First-principles data

Q: What does evGW@r2SCAN give for potassium thioarsenate [I-42m]?
A: The calculated minimum direct energy gap is 5.512 eV.

Q: What does HLE17 give for ramsdellite titanium dioxide [Pnma]?
A: The calculated minimum direct energy gap is 2.660 eV.
In experiments on TiO2 (anatase, I41/amd), the smallest direct gap is 3.98 eV (experiment quoted from earlier work).

Q: What does HSE06 give for CsKRbP [P6_3mc]?
A: The calculated minimum direct energy gap is 0.682 eV.

Task: estimate the AK13 result for Zn3Be2S5 [R3m].
Answer: calculated minimum direct energy gap 4.206 eV

Task: estimate the LAK result for Bi2Zn2O7 [C2/m].
Answer: calculated minimum direct energy gap 0.313 eV

Task: estimate the N12-SX result for Mg2TlCsSb2 [P-3m1].
Answer: calculated minimum direct energy gap 0.885 eV

Q: What does MS1 give for Ca5B3O9F [Cm]?
A: The calculated minimum direct energy gap is 4.947 eV.

Task: estimate the Hartree-Fock result for C30H12O4 [P-1] (pressure: 6 GPa).
Answer: calculated minimum direct energy gap 5.997 eV
In experiments on C30H12O4 (P-1), the optical gap is 2.2 eV (film, UV-vis absorption onset).

Task: estimate the r²SCAN result for CsKInBi [R3m].
Answer: calculated minimum direct energy gap 0.911 eV

Q: What does HSE06 give for FeGa3 [P42/mnm] (+4.5% shear strain between [100] and [001])?
A: The calculated minimum direct energy gap is 1.412 eV.

Q: What does DD-PBE0 give for CdNaF3 [R3c] (+1% strain applied along the [11-20] axis)?
A: The calculated minimum direct energy gap is 8.314 eV and the median energy of optical transitions is 18.07 eV.

Q: What does HSE03 give for Sr3CdO4 [Pm-3m]?
A: The calculated minimum direct energy gap is 1.844 eV.

Q: What does GW (G0W0@PBE) give for cinnabar-type mercury selenide [P3_221]?
A: The calculated minimum direct energy gap is 1.452 eV.
Experimentally, HgSe (F-43m) has a band gap of 0.0 eV (zero-gap material).

Q: What does PBEsol0 give for beta-magnesium molybdate [C2/m] ((001) plane strained biaxially by -2.25%, remaining dimensions unchanged)?
A: The calculated minimum direct energy gap is 6.067 eV.
When MgMoO4 (C2/m) is measured, the optical gap is 4.97 eV (the energy at which the edge's Urbach tails converge, from 100 to 500 K, by optical absorption, on a single crystal).

Task: estimate the PBEsol result for beta-Zn2V2O7 [C2/m] (+3.6% shear strain between [010] and [100]) (remark: doubtful: it relaxed to a cell whose proportions differ from the given one's by over 8%).
Answer: calculated minimum direct energy gap 2.114 eV

Q: What does HSE06+D3 give for PbCa2Cl6 [P-31m]?
A: The calculated minimum direct energy gap is 5.095 eV, the G_H is 7.66 GPa, the modulus of elasticity (Hill average) is 19.59 GPa, the elastic tensor component C11 is 45.61 GPa, the elastic tensor component C12 is 12.70 GPa and the elastic tensor component C13 is 6.79 GPa.

Task: estimate the WC result for Sr2Ca2Bi2Se [I4/mmm] (at 2 GPa).
Answer: calculated minimum direct energy gap 0.565 eV

Task: estimate the HSE06+D3 result for Hf2Pt2S3Se5 [P3m1] (+1% uniaxial strain along [1-100]).
Answer: calculated minimum direct energy gap 1.612 eV, strain energy per atom 0.928 meV/atom and stress along the uniaxial loading direction (positive for tension) 1.357 GPa

Task: estimate the HSE06 result for Cs2CaMgAg2S4 [C222].
Answer: calculated minimum direct energy gap 3.552 eV and median energy of optical transitions 7.054 eV

Task: estimate the r2SCAN+SOC result for Pb2CaS3 [P-3m1] (at the lattice parameters of CaSn2S3).
Answer: calculated minimum direct energy gap 0.876 eV

Q: What does HSEsol give for ordered Hf0.5Ti0.5SSe [P2/m]?
A: The calculated minimum direct energy gap is 0.778 eV.

Q: What does DD-r2SCANH give for carbon diselenide [C2/c]?
A: The calculated minimum direct energy gap is 3.501 eV.

Task: estimate the r²SCAN result for beta-gallium(III) selenide (+3.6% shear deformation between [100] and [010]).
Answer: calculated minimum direct energy gap 1.583 eV
As measured, unstrained Ga2Se3 (β, Cc) has a band gap of 1.98 eV (300 K, electrical).

Task: estimate the HSE06+D3 result for 3R-tungsten disulfide [R3m] (+0.5% strain applied along the [1-100] axis).
Answer: calculated minimum direct energy gap 2.387 eV, strain energy per atom 0.052 meV/atom and stress along the uniaxial loading direction (positive for tension) 1.212 GPa
In the lab, unstrained WS2 (3R, R3m) shows a smallest direct gap of 2.06 eV (77 K, A exciton transition energy, exciton binding not added).